Compound  Symmetry  Case  Functional  Vacuum work function [eV]  experimental value
1T-titanium ditelluride  -  free-standing 2D crystal, 2L  r²SCAN+D3(BJ)  5.0  TiTe2 (1T-CdI2 type, P-3m1): work function 5.5 eV ((001) face, very-low-energy electron diffraction)
C49-titanium disilicide  -  (001) surface plane, d_slab = 7.1 Å  rVV10  4.6  TiSi2 (Fddd): work function 3.95 eV
orthorhombic TiTa  No. 65  (010) surface plane, d_slab = 18.6 Å  PBE  4.5  -
MnP-type rhodium germanide  -  (001) surface plane, d_slab = 9.7 Å  LDA  4.6  -
orthorhombic MoGeSi  No. 43  (010) surface plane, d_slab = 8.8 Å  r2SCAN  4.3  -
AuCu3-type LaTl3  -  (111) surface plane, d_slab = 11.1 Å  PBE  3.5  -
tetragonal PtPdSi  No. 119  (100) surface plane, d_slab = 4.0 Å  PBEsol  5.2  -
L12 MnNi3  No. 221  (111) surface plane, d_slab = 8.2 Å  PBE  4.7  -